Simulation summary

r²SCAN+SOC predicts that the neutral H$_\text{i}$ defect in tetragonal Ca$_{2}$Ir$_{2}$GeSi [P4mm] (24-atom cell) has a density of states within about 0.4 eV of the Fermi energy of 0.409 states/eV per atom.
MGGAC gives monoclinic BiAs$_{2}$SbSe$_{2}$Te$_{4}$ [Pm] a directional harmonic mean hole mass ⟨1/m$_{h}$*⟩⁻¹ of 0.383 mₑ.
DFT-r2SCAN gives a neutral Cu vacancy (site 1 of 5) in CoAgCu5 [I4mm] (35-atom cell, from the pure elements) (remark: doubtful: the cells may be in different spin or electronic states, so their differences needn't come from the stated change) a ΔE$_{f}$ of 1.11 eV.
r²SCAN+SOC gives the (110) surface of LaRhP [I41md] (4.3 Å film) a work function of 2.88 eV.
DFT-PBEsol predicts that a (110) film of TiMnRhGe (about 13 Å thick, with Sn for the outermost Ge) has an avg. NN distance r$_{NN}$ of 2.539 Å, a thickness t measured between outermost atomic centres of 11.37 Å and a distance from a substituent to the closest unsubstituted atom of the slab of 2.605 Å.
DFT-r2SCAN predicts that the Ge$_\text{Al}$ defect in tetragonal PtCu$_{2}$Al [I$\bar{4}$m2] (1 in 8) has an a of 3.760 Å, a c of 7.375 Å, a ⟨d⟩ from the doped site to its 12 NNs of 2.655 Å and a lattice volume change on a per-atom basis of 0.289 %.
r²SCAN+SOC predicts that the neutral Vac$_\text{Ir}$ defect in orthorhombic Hf$_{5}$IrGa$_{2}$ [Fmmm] (32-atom cell, from the pure elements) (remark: doubtful: it includes the strain energy of another functional's geometry) has a ΔE$_{f}$ of 4.32 eV.
DFT (LDA) gives Sc substituting for V in wolframite-type InVO4 [P2/c] (1 in 4) (remark: doubtful: it includes the strain energy of another functional's geometry) a substitution energy of 2.81 eV.
HISS predicts that monoclinic TlHClBr (010) [Cm] (10.0 Å film) has a computed direct band gap of 4.870 eV.
r²SCAN+rVV10 gives Nb substituting for V in VW2Si6 [I4/mmm] (1 in 4) a density of states within about 0.4 eV of the Fermi energy of 0.230 states/eV per atom.
DFT (LDA) gives rhombohedral ScO (11$\bar{2}$0) [R$\bar{3}$m] (9.8 Å film) a work function of 2.95 eV.
DFT-PBEsol gives cubic MnRhCoSi (110) [F$\bar{4}$3m] (8.1 Å film) a net spin moment of 1.11 Bohr magnetons per atom.
SevenNet-l3i5 (machine-learned potential) predicts that rhombohedral MgTi$_{3}$O$_{6}$ [R$\bar{3}$] (remark: without LO-TO splitting) has a highest phonon wavenumber at q = 0 (without LO–TO splitting) of 472 cm^-1.
DFT-r2SCAN predicts that a neutral Zn vacancy (site 4 of 5) in CdZn5S5Se [Cm] (36-atom cell, from the pure elements) has a ΔE$_{f}$ of 4.52 eV.
DFT-HSE06 predicts that Pb substituting for Co in L10 CoPt [P4/mmm] (1 in 16) (remark: doubtful: it includes the strain energy of another functional's geometry) has a substitution energy of 0.08 eV.
DFT (LDA) gives the Sn$_\text{Ir}$ defect in rhombohedral Sr$_{4}$IrO$_{6}$ [R$\bar{3}$c] (1 in 4) (remark: doubtful: it includes the strain energy of another functional's geometry) a substitution energy of -2.02 eV.
DFT (LDA) gives the F$_\text{O}$ defect (site 2 of 4) in triclinic CuSeO$_{4}$ [P$\bar{1}$] (1 in 24) (remark: doubtful) a net spin magnetization integrated over the cell of 1 Bohr magnetons and a maximum site-projected spin moment of 0.544 Bohr magnetons.
DFT-HSE06 predicts that Ag substituting for In in TaNb6In [Pm-3] (1 in 4) has a density of states within about 0.4 eV of the Fermi energy of 0.837 states/eV per atom.
DFT-r2SCAN gives AgCu2 [Cm] a density of states within about 0.4 eV of the Fermi energy of 0.285 states/eV per atom.
DFT-r2SCAN gives tetragonal Mg$_{2}$VNi$_{9}$ [P4/mmm] a maximum site-projected spin moment of 0.568 Bohr magnetons.
DFT-HSE06 predicts that the neutral Vac$_\text{Mo}$ defect (next to 2 Mo and 6 Nb) in cubic Nb$_{3}$Mo$_{5}$ [Im$\bar{3}$m] (32-atom cell, Nb-rich) (remark: doubtful: it includes the strain energy of another functional's geometry) has a ΔE$_{f}$ of 3.52 eV.
HISS gives tetragonal SrAg$_{2}$GaSi (100) [I4mm] (4.4 Å film) (remark: doubtful: it includes the strain energy of another functional's geometry) an E$_{surf}$ of 0.89 J/m².
DFT-HSE06 predicts that the neutral Va$_\text{V}$ defect (site 1 of 2) in monoclinic V$_{3}$Mo$_{5}$N$_{8}$ [P2/m] (32-atom cell, from the pure elements) (remark: doubtful: it includes the strain energy of another functional's geometry) has a ΔE$_{f}$ of 1.21 eV.
DFT-r2SCAN gives the Sb$_\text{Te}$ defect (next to 2 Hf and 1 Pt) in a sheet of Hf$_{2}$PtSe$_{4}$Te$_{2}$ (1 in 10) (remark: doubtful) a work function of 4.83 eV.
DFT-PBEsol predicts that W substituting for Ta in La2TaIr3Si4 [P-4m2] (1 in 4) has a substitution energy of 0.74 eV.
DFT-PBEsol gives ZnGeP2 [C2] (remark: doubtful: the gap is so narrow that the bands may be crossed or inverted) a computed E$_{gap}$ of 0.12 eV. Measurements on ZnGeP2 (I-42d) find a band gap of 2.0 eV (single crystal, absorption edge and electroreflectance).
LDA+U predicts that the neutral Va$_\text{O}$ defect (next to 1 Co and 1 V) in tetragonal K$_{2}$CoV$_{2}$O$_{7}$ [P$\bar{4}$2$_{1}$m] (24-atom cell) has a net spin magnetization integrated over the cell of 6 Bohr magnetons and a maximum site-projected spin moment of 2.635 Bohr magnetons.
DFT-PBEsol predicts that Sb substituting for As (next to 4 Y and 2 Zr) in Y3ZrAs4 [Cmmm] (1 in 16) has a density of states within about 0.4 eV of the Fermi energy of 0.269 states/eV per atom.
rev-vdW-DF2 predicts that the neutral Vac$_\text{Cd}$ defect (site 5 of 6) in orthorhombic ordered CdSe$_{0.5}$Te$_{0.5}$ [Pmm2] (24-atom cell) (remark: doubtful) has a computed largest gap near E$_{F}$ of 0.430 eV.
DFT-r2SCAN gives a (10$\bar{1}$0)-oriented film of Sc$_{3}$As$_{2}$S (about 10 Å thick ({211} on the underlying cubic axes)) a work function of 3.86 eV.
DFT (LDA) predicts that the (110) surface of CdSn4Te5 [I4] (13.9 Å film) has a work function of 4.50 eV.
SCAN+rVV10 gives tetragonal ZrIn$_{2}$Al (100) [I4/mmm] (8.2 Å film) (remark: doubtful: it includes the strain energy of another functional's geometry) an E$_{surf}$ of 1.56 J/m².